delafossite LaCuO2 (R-3m), Eu substituting for La, 6.25% Eu; DFT (PBEsol); lattice constant a: 3.814 Å; lattice constant c: 16.75 Å; mean distance from the doped site to its 6 nearest neighbours: 2.372 Å; change in volume per atom: -0.534 %
Hf₈TeSeS₂ (Imm2); DFT (PBEsol); volume: 20 Å³ per atom
Mg2V2O7 (C2/m), (110) surface, 5.0 Å film; r2SCAN+D3(BJ); ionization energy: 7.9 eV
AlB2-type ScB₂, vanadium at the scandium position, 1 out of 8; r2SCAN meta-GGA; density of states within about 0.4 eV of the Fermi level: 0.242 states/eV per atom
Sr2Mg4InGa3 (P-4m2), neutral Mg-on-Ga antisite (5-fold site), 30-atom cell, from the pure elements; DFT-LDA (remark: doubtful: it includes the strain energy of another functional's geometry); formation energy: 1.1 eV
BaCdP2O7 (P-1), neutral P vacancy (site 1 of 2), 44-atom cell; HSE06 hybrid DFT; calculated widest gap near the Fermi level: 3.508 eV; calculated gap between filled and empty levels: 3.508 eV; net spin moment of the cell: 1 μB; largest spin moment on one atom: 0.323 μB
strontium gallium oxide SrGa₂O₄ (Ama2), nitrogen at the oxygen position (NO) (site 1 of 3), 1 out of 24; DD-RSH-CAM; calculated gap between filled and empty levels: 4.885 eV; net spin moment of the cell: 1 μB; largest spin moment on one atom: 0.691 μB
intermetallic Ca₂AgIn (Fm-3m); MACE-MPA-0 (machine-learned potential); shear modulus (Hill average): 16.16 GPa; Young's modulus (Hill average): 41.30 GPa; elastic constant C11: 42.72 GPa; elastic constant C12: 25.03 GPa; elastic constant C44: 24.18 GPa; Poisson's ratio (Hill average): 0.277
Ru₂Mo₂CN (Pm), neutral nitrogen antisite on the ruthenium site (NRu) (next to 2 C and 1 N), supercell size: 36 atoms; TM; density of states within about 0.4 eV of the Fermi level: 0.621 states/eV per atom
intermetallic CrAu₃ (I4/mmm), neutral gold vacancy (VAu) (site 2 of 3), supercell size: 32 atoms; DFT (PBEsol); mean outward shift of the defect site's first shell of neighbours: -0.043 Å; largest shift of a host atom: 0.093 Å
Hg2Zn2S3Te (P3m1), (11-20) surface, 8.1 Å film; HSE06 hybrid DFT; ionization energy: 5.8 eV
iron chloride FeCl₃ (P1), sulfur at the chlorine position (SCl) (site 3 of 6), 1 out of 24; HSEsol; calculated widest gap near the Fermi level: 1.787 eV; calculated gap between filled and empty levels: 1.787 eV; net spin moment of the cell: 1 μB; largest spin moment on one atom: 3.939 μB
Cu2ZnSnS4 (I-42m), Mn substituting for Sn, 1 in 4; r2SCAN+rVV10 (remark: doubtful: the moment doesn't fit the electron count, so bands are partly filled on this k-mesh); net spin moment of the cell: 3.111 μB; largest spin moment on one atom: 3.877 μB
TiZrSe₂Te₂ (Pm); vdW-DF2; density of states within about 0.4 eV of the Fermi level: 0.423 states/eV per atom
potassium copper phosphide K₂CuP (Cmcm), neutral copper vacancy (VCu), supercell size: 32 atoms; HSE06 hybrid DFT (remark: doubtful: a hybrid seldom loses a moment, so this one has probably kept a false state from its start); calculated widest gap near the Fermi level: 1.536 eV; calculated gap between filled and empty levels: 0.000 eV; net spin moment of the cell: 0.000 μB; largest spin moment on one atom: 0.000 μB
Cu2HgSiS4 (Pmn21); HSE06 hybrid DFT; lattice constant a: 7.634 Å; lattice constant b: 6.512 Å; lattice constant c: 6.289 Å; density: 5.142 g/cm³; mean distance to the nearest neighbour: 2.235 Å; mean distance from S to its 4 nearest neighbours: 2.343 Å; vs experiment: a = 7.592, b = 6.484, c = 6.269 Å (cell quoted from ICSD entry 627928, on the paper's own axes), density = 5.2271 g/cm³ (orthorhombic, X-ray density)
intermetallic CaMg₂Zn₉ (C2/m), (100) slab, 12.7 Å thin film; HSE06 hybrid DFT (remark: doubtful: it includes the strain energy of another functional's geometry); surface energy: 0.9 J/m²
NbAu2Ag, (110) film, about 8 Å thick, with Cu for the outermost Ag; r2SCAN meta-GGA (remark: doubtful); density of states within about 0.2 eV of the Fermi level: 0.773 states/eV per atom
zinc aluminum oxide ZnAl₄O₇ (C2/c), neutral oxygen vacancy (VO) (site 2 of 4), 48-atom supercell, elemental reference states; r2SCAN meta-GGA; formation energy: 6.3 eV
CdHg2Te3 (Cc), (010) surface, 20.7 Å film; PBEsol+D3; electron affinity: 4.5 eV
FeCo3Pd2 (P-3m1), (10-10) surface, 4.5 Å film; r2SCAN+rVV10 (remark: doubtful: it includes the strain energy of another functional's geometry); surface energy: 2.2 J/m²
BaNbRhO6 (P312); HSE06 hybrid DFT; largest spin moment on one atom: 1.122 μB
Cd2Pb2PAs3 (C2); SevenNet-0 (machine-learned potential); shear modulus (Hill average): 10.81 GPa; Young's modulus (Hill average): 29.95 GPa; highest zone-centre vibration of the computed cell: 259.9 cm⁻¹; Poisson's ratio (Hill average): 0.386; longitudinal speed of sound in a polycrystal: 3.090 km/s; transverse speed of sound in a polycrystal: 1.332 km/s
ordered Zr₀.₆Ti₀.₄S₂ (P-1), bromine at the sulfur position (BrS) (site 2 of 5), 1 out of 20; HSE06+D3(BJ) (remark: doubtful); net spin moment of the cell: 0.500 μB; largest spin moment on one atom: 0.218 μB
TlBeSbCl₆ (P3), freestanding sheet, layer count 1; rev-vdW-DF2; formation energy: -1.1 eV per atom
AgBC₄N₄ (P-43m), calcium at the silver position (CaAg), 1 out of 4; DFT (PBEsol); lattice constant a: 5.734 Å; mean distance from the doped site to its 4 nearest neighbours: 2.320 Å; change in volume per atom: 2.404 %
L12 Pd₃Fe (Pm-3m), (311) slab, 6.9 Å thin film; r2SCAN meta-GGA; density of states within about 0.2 eV of the Fermi level: 0.597 states/eV per atom; spin polarisation near the Fermi level: -47.18 %; largest spin moment on one atom: 3.604 μB
rubidium copper vanadium sulfide Rb₂CuVS₄ (Fddd), (010) slab, 9.9 Å thin film; DFT (PBEsol); surface energy: 0.3 J/m²
Ta7Rh6 (R-3m); HSE06 hybrid DFT; density of states within about 0.4 eV of the Fermi level: 0.677 states/eV per atom
intermetallic Nb₅Mn (P4/mmm); r2SCAN meta-GGA; lattice constant a: 3.197 Å; lattice constant c: 9.827 Å
hafnium tantalum nitride Hf₄TaN₄ (I4/m), (001) slab, 9.1 Å thin film; SCAN+rVV10; density of states within about 0.2 eV of the Fermi level: 0.284 states/eV per atom
Ag₂GeSiTe₄ (Fmm2), gold at the germanium position (AuGe), 1 out of 4; PBEsol+D3; calculated gap between filled and empty levels: 0.000 eV